Compound	Symmetry	Case	Method	Remark	Result	measured
stishovite (SiO₂)	P4₂/mnm	-	HSE06	-	computed widest gap near the Fermi level 7.676 eV; computed gap between filled and empty levels 7.676 eV	optical gap = 8.75 eV (single crystal, 290 K, optical absorption threshold)
AlB2-type ZrB₂	-	hafnium at the zirconium position, 1-in-8 replacement	r2SCAN	-	substitution energy -0.04 eV	-
Li₂MnO₂	P3̄m1	(0001) slab, 10.5 Å thick layer	PBEsol+U	-	largest spin moment on one atom 4.552 μB	-
LaPt₂GeSi	P4/nmm	-	PBEsol	-	density of states within about 0.2 eV of the Fermi level 0.553 states/eV per atom	-
Bi₂Si₃O₉	P6₃/m	hafnium at the bismuth position, 1-in-4 replacement	RPBE	-	largest spin moment on one atom 0.666 μB	-
MgCu2-type HfMo₂	-	scandium at the hafnium position, 25% Sc-doped	LDA	-	density of states within about 0.4 eV of the Fermi level 0.658 states/eV per atom	-
CrCS	Pmn2₁	(100) slab, 5.8 Å thick layer	PBEsol	doubtful: the cells may differ in a second way, such as a distortion that only some of them made, so their differences needn't come from the stated change	work function 5.04 eV	-
B1 CsCl	-	(110) slab, 7.3 Å thick layer	HSE06	-	computed smallest direct gap 5.105 eV	bulk CsCl (CsCl type, Pm-3m): band gap = 8.3 eV (mostly low-temperature values)